Simulation summary

## TiNiRuZn [Pmmm, orthorhombic]
r2SCAN results
mean Bader charge (Ti): 1.42 e
mean Bader charge (Ni): -0.56 e
mean Bader charge (Ru): -0.95 e
mean Bader charge (Zn): 0.09 e

## ordered Ba0.5Sr0.5Sb [Cm, monoclinic]
r2SCAN+rVV10 results
permittivity at 633 nm (ε1): 10
permittivity at 633 nm (ε2): 6.9

## Mg14FeVO16 [P4/mmm, tetragonal]
r2SCAN+U results
hole mass (along c): 29 m_e

## SrLa2Mn3O9 [P-3m1, trigonal]
r2SCAN+U results
magnetisation: 0.73 T
spin polarisation at Fermi level: 100 %

## barium hexafluorogermanate [R-3m, rhombohedral]
r2SCAN results
volume: 14.2 Å³ per atom
experiment: volume = 13.63 Å³/atom (diffraction)

## BaEuSiS4 [P21/m, monoclinic]
r2SCAN+rVV10 results
net moment: 1.00 μB per atom

## Ca3AlSb3 [Pnma, orthorhombic]
r2SCAN+rVV10 results
mean electron mass: 0.32 electron masses

## Mg14NiSn [Amm2, orthorhombic]
r2SCAN results
mean Bader charge (Ni): -3.74 e
mean Bader charge (Sn): -2.75 e

## BaCe2ZnN4 [Cmcm, orthorhombic]
HSE06 results
computed least direct gap: 2.35 eV
computed band gap with spin-orbit coupling: 2.10 eV

## MnBPO4(OH)2 [P3221, trigonal]
r2SCAN+U results
electrons per atom (filled shells, P 3p): 1.1
band centre from the valence band top (filled shells, P 3p): -6.43 eV
electrons per atom (filled shells, O 2p): 5.0
band centre from the valence band top (filled shells, O 2p): -4.26 eV

## LiHf2VF11 [C2/m, monoclinic]
r2SCAN+U results
mean Bader basin volume (Li): 3.6 Å³
mean Bader basin volume (Hf): 9.4 Å³
mean Bader basin volume (V): 10.4 Å³
mean Bader basin volume (F): 15.4 Å³

## AgRu(SO4)2 [C2/m]
r2SCAN shifted to the HSE06 gap results
refractive index at 589 nm (at 20° from a): 1.84
refractive index at 589 nm (at 19° from c): 1.96
refractive index at 589 nm (along b): 2.01

## CeErS3 [P21/m, monoclinic]
r2SCAN results
nearest neighbours (Er–S): 2.61 Å
nearest neighbours (Ce–S): 2.83 Å

## Li2(OH)I [Pnma, orthorhombic]
HSE06 results
computed band gap: 5.45 eV

## K3SbS4 [Cmc21]
r2SCAN+rVV10 results
volume: 28.4 Å³ per atom
experiment: volume = 29.12 Å³/atom (diffraction)

## Am4S7 [P-42m, tetragonal]
r2SCAN results
magnetisation: 1.16 T
spin polarisation at Fermi level: 91 %